Q: What does DFT-HSE06 give for the (001) wolframite-type FeVO<sub>4</sub> surface (9.5-Å-thick slab) (remark: not the ground state)?
A: The calculated energy band gap is 2.6 eV.
As measured, bulk FeVO4 (phase I, P-1) has a band gap of 2.1 eV.

Task: estimate the HISS result for the (110) Rh<sub>2</sub>AgZn<sub>3</sub> surface (P4/mmm, #123) (8.6-Å-thick slab).
Answer: calculated energy band gap 0.0 eV

Q: What does HSE12s give for the (010) RbHgF<sub>2</sub>Br surface (P2<sub>1</sub>/m, #11) (7.3-Å-thick slab)?
A: The calculated energy band gap is 4.3 eV.

Q: What does HSE03 give for the (110) Pb<sub>2</sub>SSe surface (P4/nmm, #129) (12.3-Å-thick slab)?
A: The calculated energy band gap is 1.7 eV.
Measurements on bulk PbS0.5Se0.5 (alloy, Fm-3m) find a band gap of 0.33 eV (300 K).